DFT results

Task: estimate the HSE06 result for an InScO3(11-20) slab (R3c) (8.2 Å film).
Answer: electron affinity 4.19 eV

Task: estimate the rSCAN result for a two-dimensional structure of BiSbSe3 (remark: doubtful).
Answer: electron affinity 5.14 eV

Q: What does r²SCAN give for an InSb-I(110) slab (4.7 Å film)?
A: The electron affinity is 3.76 eV.
When it is measured, the electron affinity is 4.59 eV (single crystal, (110) face, photoelectric threshold minus gap).

Task: estimate the GGA-PBEsol result for a KYF4(11-20) slab (R-3m) (10.1 Å film).
Answer: electron affinity 1.14 eV

Task: estimate the HSE06 result for a zincblende BP(110) slab (F-43m) (11.2 Å film).
Answer: electron affinity 4.99 eV

Q: What does r2SCAN+rVV10 give for a two-dimensional structure of SiS2 (P2_1/c) (2 layers)?
A: The electron affinity is 3.14 eV.

Q: What does HSE06 give for a (001)-oriented film of PbS (about 15 Å thick, with Zn for the outermost Pb)?
A: The electron affinity is 5.41 eV.

Q: What does r²SCAN give for a SrMgSe2(110) slab (P4/mmm) (11.8 Å film)?
A: The electron affinity is 2.96 eV.

Q: What does HSE06@PBE give for a SnS2(110) slab (I-42d) (13.0 Å film)?
A: The electron affinity is 4.84 eV.
In experiments on SnS2 (P-3m1), the electron affinity is 4.16 eV (single crystal, 300 K, slight surface contamination, possible band bending, XPS and IPES).

Task: estimate the r2SCAN+D3(BJ) result for a beta-Si3N4(0001) slab (P6_3/m) (4.4 Å film).
Answer: electron affinity 4.31 eV
When Si3N4 (amorphous) is measured, the electron affinity is 2.1 eV.

Task: estimate the r²SCAN result for an α-quartz SiO2(10-10) slab (P3_121) (7.2 Å film).
Answer: electron affinity 4.87 eV
Experimentally, SiO2 (amorphous) has an electron affinity of 0.9 eV (298 K).

Q: What does GGA-PBE give for an Ag3PS4(100) slab (Pmn2_1) (3.8 Å film)?
A: The electron affinity is 3.67 eV.

Task: estimate the PBE+D3 result for a rocksalt LiCl(110) slab (10.7 Å film).
Answer: electron affinity 1.62 eV

Q: What does GGA-PBE give for the (001) surface of Sc3Ga2N5 (C2/m) (19.7 Å film)?
A: The electron affinity is 4.00 eV.

Task: estimate the HSE06@PBE result for a Ca2NI(11-20) slab (R-3m) (7.5 Å film).
Answer: electron affinity 1.85 eV

Task: estimate the optB88-vdW result for a Ga3As2Sb(100) slab (Imm2) (4.1 Å film).
Answer: electron affinity 3.77 eV

Task: estimate the HSEsol result for a chalcopyrite CuInSe2(110) slab (I-42d) (6.2 Å film).
Answer: electron affinity 4.32 eV
When CuInSe2 (chalcopyrite, I-42d) is measured, the electron affinity is 4.6 eV (300 K).

Q: What does LDA give for a PbCdTe2(11-20) slab (R-3m) (8.8 Å film)?
A: The electron affinity is 4.47 eV.

Q: What does LDA give for a monoclinic Cu2SnS3(010) slab (17.2 Å film)?
A: The electron affinity is 5.04 eV.

Task: estimate the LDA result for a tetragonal GeO2(100) slab (6.6 Å film).
Answer: electron affinity 6.37 eV

Q: What does HSE06@PBE give for a 2H-GaAs(11-20) slab (10.1 Å film)?
A: The electron affinity is 3.77 eV.
In experiments on GaAs (F-43m), the electron affinity is 4.07 eV (p-type).

Task: estimate the GGA-PBEsol result for a Ga3AlP3As(11-20) slab (R3m) (3.9 Å film).
Answer: electron affinity 3.82 eV

Q: What does HSE03 give for a (010) film of Ta2O5 (about 13 Å thick)?
A: The electron affinity is 4.49 eV.

Q: What does GGA-PBE give for a Pb6SSe5(010) slab (C2/m) (19.7 Å film)?
A: The electron affinity is 4.19 eV.

Q: What does GGA-PBEsol give for a LuInO3(0001) slab (R-3) (9.8 Å film)?
A: The electron affinity is 1.70 eV.

Q: What does GGA-PBE give for the (11-20) surface of wurtzite GaP (P63mc) (5.8 Å film)?
A: The electron affinity is 4.52 eV.
When GaP (F-43m) is measured, the electron affinity is 3.8 eV.

Q: What does revPBE+D3 give for a NaAuSe(11-20) slab (P6_3/mmc) (8.8 Å film)?
A: The electron affinity is 2.68 eV.

Q: What does HSE06 give for a two-dimensional structure of As2Se3 (C2/m) (2 layers)?
A: The electron affinity is 4.29 eV.

Task: estimate the HSE06 result for an InGaAl3As5(11-20) slab (R3m) (4.1 Å film).
Answer: electron affinity 3.42 eV

Q: What does GGA-PBEsol give for an ordered Cd0.5Hg0.5S(11-20) slab (P3m1) (8.3 Å film)?
A: The electron affinity is 4.55 eV.

Q: What does LDA give for a two-dimensional structure of brucite (MgH2O2) (3 layers)?
A: The electron affinity is 1.15 eV.

Q: What does HSE06@PBE give for an ordered Sn0.5Si0.5O2(010) slab (Cmmm) (6.4 Å film)?
A: The electron affinity is 5.52 eV.